Crystal & Symmetry & System & Theory & Remark & Result & expt. \\
\hline
ZrSnS3Se & C2/m & - & HSE & - & calculated largest energy gap near the Fermi level 0.753 eV; calculated energy separation between the highest filled and lowest empty states 0.753 eV & - \\
hexagonal GaP & - & Fe-on-Ga substitution, 1/18 substitution & HSE & doubtful & calculated largest energy gap near the Fermi level 1.041 eV & GaP (P63mc): band gap 2.19 eV (nanostructure, film, 10 K, photoluminescence excitation) \\